| Crystal | Space group | System | Method | Remark | Result | measured |
|---|---|---|---|---|---|---|
| N6Ta3Y | P2_1/m | - | RS-DDH+SOC | - | computed widest gap near the Fermi level 1.083 eV; computed gap between filled and empty levels 1.083 eV | - |
| Ca2O8Ru3 | P1 | vanadium on the ruthenium site (site 2 of 3), substituted fraction x = 1/6 | HSE | - | computed widest gap near the Fermi level 1.561 eV; computed gap between filled and empty levels 1.561 eV; net spin moment of the cell 5 μB; largest spin moment on one atom 1.301 μB | - |
| O7Rb2Se2 | C2/c | nitrogen on the oxygen site (site 1 of 4), substituted fraction x = 1/28 | DSH | - | computed widest gap near the Fermi level 6.412 eV; computed gap between filled and empty levels 6.412 eV; net spin moment of the cell 1 μB; largest spin moment on one atom 0.757 μB | - |
| CuO8P2Zn2 | P-1 | - | AM05 | - | computed widest gap near the Fermi level 2.688 eV; computed gap between filled and empty levels 0.557 eV | - |
| ordered Sn0.0625Si0.4375Ge0.5 | Pmm2 | - | mBJ | - | computed widest gap near the Fermi level 0.833 eV; computed gap between filled and empty levels 0.833 eV | - |
| AsBrCd3Cl2 | Pm | sulfur on the chlorine site (2-fold site), substituted fraction x = 1/8 | GGA-PBEsol | - | computed widest gap near the Fermi level 0.498 eV; computed gap between filled and empty levels 0.000 eV | - |
| In5GaN6 | P2 | neutral H interstitial, 24-atom cell | HSE | - | computed widest gap near the Fermi level 0.563 eV; computed gap between filled and empty levels 0.000 eV | - |
| K5CoSeO2 | P4/mmm | neutral Se vacancy, 36-atom cell | vdW-DF-C09 | doubtful | computed widest gap near the Fermi level 0.276 eV | - |
| Sr2PrSbO6 | P21/c | - | HSE | doubtful | computed widest gap near the Fermi level 3.455 eV | - |
| Ge4Sn3Te7 | Cm | - | M06-SX | - | computed widest gap near the Fermi level 0.699 eV; computed gap between filled and empty levels 0.699 eV | - |
| Bi2I2STe | - | selenium on the iodine site (site 2 of 2) in a sheet, substituted fraction x = 1/12 | HSE | - | computed widest gap near the Fermi level 2.064 eV; computed gap between filled and empty levels 0.000 eV | - |
| In2S2Se2Zn | P1 | arsenic on the sulfur site (site 2 of 2), substituted fraction x = 1/10 | evGW@r2SCAN | - | computed widest gap near the Fermi level 1.609 eV; computed gap between filled and empty levels 1.609 eV | - |
| Li7O6Ta | R3 | cobalt on the lithium site (site 1 of 3), substituted fraction x = 1/14 | GGA-PBEsol | - | computed widest gap near the Fermi level 2.030 eV; computed gap between filled and empty levels 1.171 eV | - |
| Al4As4GaN | Cm | tellurium on the arsenic site (site 1 of 4), substituted fraction x = 1/20 | HSE | - | computed widest gap near the Fermi level 1.147 eV; computed gap between filled and empty levels 0.000 eV | - |
| BNaO3Sr | P2_1/c | - | r²SCAN | - | computed widest gap near the Fermi level 4.599 eV; computed gap between filled and empty levels 4.599 eV | - |
| Mg2N4SiTi | Pmn2_1 | neutral interstitial helium atom, supercell of 32 atoms | HSE | - | computed widest gap near the Fermi level 3.994 eV; computed gap between filled and empty levels 3.994 eV | - |
| TiSn3S6Se2 | R-3m | Te substituting for Se, 1 in 4 | PBE0 | - | computed widest gap near the Fermi level 1.422 eV; computed gap between filled and empty levels 1.422 eV | - |
| Br3ClCs2Hg | Immm | neutral mercury self-interstitial, supercell of 35 atoms | HSE | - | computed widest gap near the Fermi level 1.891 eV; computed gap between filled and empty levels 1.891 eV | - |
| CdO8Sc4Zn | F-43m | neutral oxygen self-interstitial, supercell of 28 atoms | DD-r2SCANH | - | computed widest gap near the Fermi level 5.527 eV; computed gap between filled and empty levels 5.527 eV | - |
| Cd3MgSeTe3 | R3m | neutral selenium-on-tellurium antisite (site 1 of 3), supercell of 32 atoms | HSE | - | computed widest gap near the Fermi level 1.536 eV; computed gap between filled and empty levels 1.536 eV | - |
| MgGaAlO4 | Cm | neutral O vacancy (site 3 of 6), 28-atom cell | DD-RSH-CAM | - | computed widest gap near the Fermi level 4.875 eV; computed gap between filled and empty levels 4.875 eV | - |
| Sr2InSbO6 | P21/c | S substituting for O (site 3 of 3), 1 in 24 | DD-r2SCANH | - | computed widest gap near the Fermi level 4.104 eV; computed gap between filled and empty levels 4.104 eV | Sr2InSbO6 (P21/c): optical gap = 4.0 eV (roughly, leaving aside a weak absorption at lower energies, at room temperature, by diffuse reflectance, on a powder) |
| ordered Cd0.5Zn0.5Te | P-4m2 | - | r²SCAN | - | computed widest gap near the Fermi level 1.368 eV; computed gap between filled and empty levels 1.368 eV | - |
| Al5As6In | C2 | neutral arsenic-site vacancy (next to 3 Al and 1 In), supercell of 48 atoms | M06-SX | - | computed widest gap near the Fermi level 0.994 eV; computed gap between filled and empty levels 0.446 eV; net spin moment of the cell 1 μB; largest spin moment on one atom 0.090 μB | - |
| AsGa6In2P7 | Cm | neutral indium-site vacancy (next to 4 P), supercell of 32 atoms | LDA | - | computed widest gap near the Fermi level 0.758 eV; computed gap between filled and empty levels 0.000 eV | - |
| Ag3Ga2AlSe6 | I-4 | Cd substituting for Ga (site 2 of 3), 1 in 4 | GGA-PBEsol | - | computed widest gap near the Fermi level 0.524 eV; computed gap between filled and empty levels 0.000 eV | - |
| F2O2U | - | isolated sheet | r²SCAN | - | computed widest gap near the Fermi level 2.814 eV; computed gap between filled and empty levels 2.814 eV | - |
| AlGeP | P3m1 | - | DD-r2SCANH | - | computed widest gap near the Fermi level 1.361 eV; computed gap between filled and empty levels 1.361 eV | - |
| In2N7Sc4Y | C2/m | lutetium on the scandium site (site 1 of 2), Lu doping level: 12.5% | AM05 | - | computed widest gap near the Fermi level 0.809 eV; computed gap between filled and empty levels 0.809 eV | - |
| Be5S8Te2Zn5 | Cm | neutral zinc-on-beryllium antisite (site 3 of 5), supercell of 40 atoms | r²SCAN | - | computed widest gap near the Fermi level 1.552 eV; computed gap between filled and empty levels 1.552 eV | - |
| Fr2O4TaTl | Imm2 | sulfur on the oxygen site (5-fold site), S doping level: 25% | HSE | - | computed widest gap near the Fermi level 4.065 eV; computed gap between filled and empty levels 4.065 eV | - |
| Br5Sn2Tl | Fmmm | germanium on the tin site, substituted fraction x = 1/8 | DD-PBE0 | doubtful: the cells may differ in a second way, such as a distortion that only some of them made, so their differences needn't come from the stated change | computed widest gap near the Fermi level 3.633 eV; computed gap between filled and empty levels 3.633 eV | - |